We ran HSE on Pt$_{4}$Pd$_{3}$Si [I4/mmm, no. 139] (+3.38% shear, axes [110] and [001]) and found that its lowest zone-centre optic mode frequency (negative when imaginary) is 59.20 1/cm.
We ran GGA-PBEsol on Pd$_{2}$CuSn$_{2}$ [P$\bar{3}$m1, no. 164] (with the lattice vectors of Pd$_{2}$AgSn$_{2}$) and found that its mean density of states in a window of roughly ±0.2 eV centred on E$_{F}$ is 0.306 states/eV per atom.
We ran SevenNet-l3i5 (machine-learned potential) on barium aluminum tantalate [Fm$\bar{3}$m, no. 225] and found that its bulk modulus B$_{0}$ is 164 GPa.
When CaRhP [P6$_{3}$/mmc, no. 194] is calculated with GGA-PBEsol, the lowest zone-centre optic mode frequency (negative when imaginary) is 74.75 1/cm.
When Ti$_{3}$Ag$_{4}$ [I4/mmm, no. 139] is calculated with PET-OMat-S (machine-learned potential), the polycrystalline shear modulus in the Voigt-Reuss-Hill approximation is 35.66 GPa, the E$_{VRH}$ is 96.45 GPa, the C$_{11}$ is 124.8 GPa, the C$_{12}$ is 115.4 GPa, the C$_{13}$ is 86.46 GPa and the C$_{33}$ is 155.1 GPa.
We ran r²SCAN on SnSiSe$_{4}$ [I$\bar{4}$, no. 82] and found that its ΔH$_{f}$ is -0.46 eV per atom.
When Pt8Pd3Au [C2/m] is calculated with GGA-PBEsol, the ΔH$_{f}$ is -0.01 eV per atom.
When zinc silicon arsenide [R3m, no. 160] ((11$\bar{2}$0) biaxial strain, ε$_{∥}$ = +2%, ε$_{⊥}$ = 0) is calculated with PET-MAD-S 1.6 (machine-learned potential) (remark: without LO-TO splitting), the ω$_{max}$(Γ) is 433 1/cm.
When CoNi$_{2}$Ga$_{3}$ [P4/mmm, no. 123] (pressure: 8 GPa) is calculated with r²SCAN, the atomic volume is 11.3 Å3/atom.
In the lab, unstrained CdTe (F-43m) shows a volume of 34.01 Å³/atom (diffraction). We ran bond-order (force field) on cubic cadmium telluride (ε$_{biax}$ = -2% in the (110) plane) and found that its atomic volume is 33.3 Å3/atom.
When Ga$_{2}$AlAs$_{3}$ [P31m, no. 157] is calculated with GGA-PBEsol, the C$_{13}$ is 31.76 GPa, the C$_{33}$ is 151.8 GPa, the C$_{44}$ is 33.15 GPa, the Voigt-Reuss-Hill Poisson ratio ν$_{VRH}$ is 0.257, the calculated Vickers hardness (empirical relation) is 6.174 GPa and the longitudinal sound velocity v$_{l}$ (polycrystalline) is 5.117 km s⁻¹.
When TaRh$_{2}$ [Cmmm, no. 65] (ε$_{biax}$ = +0.8% in the (001) plane) is calculated with HSEsol+SOC, the calculated electronic band gap is 0.00 eV.
When InSiS$_{3}$ [P$\bar{3}$1m, no. 162] (ε$_{biax}$ = +0.5% in the (0001) plane) is calculated with r²SCAN+D4, the strain energy per atom is 0.557 meV atom⁻¹ and the mean in-plane normal stress in the tension-positive convention is 0.805 GPa.
When SnGe$_{7}$C$_{4}$ [C2, no. 5] is calculated with HSE, the ΔH$_{f}$ is 0.64 eV per atom.
When MgAsSe$_{2}$Br [C2/m, no. 12] is calculated with PET-OMat-S (machine-learned potential), the ΔH$_{f}$ is -0.77 eV per atom.
We ran GGA-PBEsol on Al$_{2}$PNbO$_{8}$ [Cmmm, no. 65] and found that its ΔH$_{f}$ is -2.58 eV per atom.
When CsRbNa$_{2}$Se$_{2}$ [P4mm, no. 99] is calculated with r²SCAN, the CBM effective mass is 0.27 m₀.
When ScRhGaAl$_{4}$ [P4/mmm, no. 123] is calculated with GGA-PBEsol, the mean density of states in a window of roughly ±0.2 eV centred on E$_{F}$ is 0.282 states/eV per atom, the polycrystalline shear modulus in the Voigt-Reuss-Hill approximation is 67.29 GPa, the E$_{VRH}$ is 166.9 GPa, the C$_{11}$ is 217.6 GPa, the C$_{12}$ is 37.74 GPa and the C$_{13}$ is 63.02 GPa.
We ran PET-OMAD-S (machine-learned potential) on lead bromide [Fm$\bar{3}$m, no. 225] (remark: without LO-TO splitting) and found that its ω$_{max}$(Γ) is 111 1/cm.
We ran HSE03+SOC on YAgAl [P$\bar{6}$2m, no. 189] and found that its mean density of states in a window of roughly ±0.2 eV centred on E$_{F}$ is 0.508 states/eV per atom.
When Rh$_{2}$GaGe [Fm$\bar{3}$m, no. 225] (with the lattice vectors of Co$_{2}$GaGe) is calculated with PBEsol+SOC, the mean density of states in a window of roughly ±0.2 eV centred on E$_{F}$ is 0.817 states/eV per atom.
We ran HSE12+SOC on KLi$_{2}$VO$_{4}$ [I$\bar{4}$2m, no. 121] and found that its calculated electronic band gap is 6.03 eV.
We ran GGA-PBEsol on zinc cyanamide [R$\bar{3}$m, no. 166] (ε$_{biax}$ = -2.4% in the (11$\bar{2}$0) plane) and found that its unit-cell edge length c is 13.66 Å, its mass density is 4.268 g/cm3, its nearest-neighbor distance averaged over all atoms is 1.445 Å, its shortest center-to-vertex distance in the C coordination polyhedron is 1.229 Å, its longest C–neighbour distance in the first coordination sphere is 1.229 Å and its ε$_{zz}$ (z normal to the (11$\bar{2}$0) plane) is 2.728 %.
When ZrSe [P6$_{3}$/mmc, no. 194] is calculated with GGA-PBEsol, the basal-plane resistivity due to electron-phonon scattering at room temperature is 28.76 uOhm cm, the phonon contribution to the c-axis resistivity at room temperature is 26.06 uOhm cm and the conduction-electron mean free path at room temperature is 10.08 nm.